Calculations on orthorhombic MoPdRh$_7$ in Imm2 with DFT (r2SCAN) yield a mean separation ⟨d⟩ between rhodium and its 12 closest neighbors of 2.706 angstrom.
Calculations on a neutral missing Cu atom ($\mathrm{v_{Cu}}$) (site 2 of 2) in tetragonal NiCu$_2$Si in I$\bar{4}$m2 (32-atom cell) with r²SCAN+rVV10 yield a density of states within about 0.4 eV of the Fermi energy of 0.421 states/eV per atom.
Calculations on a Li-on-Mg substitution ($\mathrm{Li_{Mg}}$) (next to 12 Mg) in tetragonal Mg$_3$Sc$_2$Ru in P4/mmm (1 in 27) with r²SCAN+rVV10 yield a density of states within about 0.4 eV of the Fermi energy of 0.425 states/eV per atom.
With LDA+SOC, we obtain for hexagonal MgRuO$_3$ in P6$_3$22 a density of states within about 0.4 eV of the Fermi energy of 0.563 states/eV per atom.
With DFT (PBEsol), we obtain for tetragonal HfTi$_3$Cu$_2$ in P4mm a ΔE$_f$ of -0.12 eV atom⁻¹.
Calculations on MgZrRhZn in F-43m with hybrid DFT (HSE06) yield a theoretical energy band gap of 0.00 eV.
Calculations on a S-on-As substitution ($\mathrm{S_{As}}$) in rhombohedral BaCu$_4$As$_2$ in R$\bar{3}$m (1 in 8) with DFT (PBEsol) yield a density of states within about 0.4 eV of the Fermi energy of 0.282 states/eV per atom.
With HISS, we obtain for the (10$\bar{1}$0) facet of trigonal HfZr$_2$Ru$_3$ in P$\bar{3}$m1 (3.9 Å film) a vacuum work function of 3.61 eV.
Calculations on monoclinic KGdPdO$_3$ in C2/m with PET-OMat-S (machine-learned potential) yield a cell volume per atom of 15.6 Å³ per atom. In experiments on it, the volume is 15.04 Å³/atom (294 K, diffraction).
Calculations on orthorhombic Ag$_5$Cu$_2$Au in Pmm2 with MACE-MPA-0 (machine-learned potential) yield a polycrystalline transverse sound velocity of 1.615 km/s and a Debye temperature from elastic constants of 212.6 K.
With OFR2, we obtain for RhPt3 in I4/mmm (remark: doubtful: it includes the strain energy of another functional's geometry) a ΔE$_f$ of -0.01 eV atom⁻¹.
With DFT (PBEsol), we obtain for a neutral Cu vacancy (site 2 of 5) in AuCu7Sn8 in P2/m (32-atom cell) a density of states within about 0.4 eV of the Fermi energy of 0.341 states/eV per atom.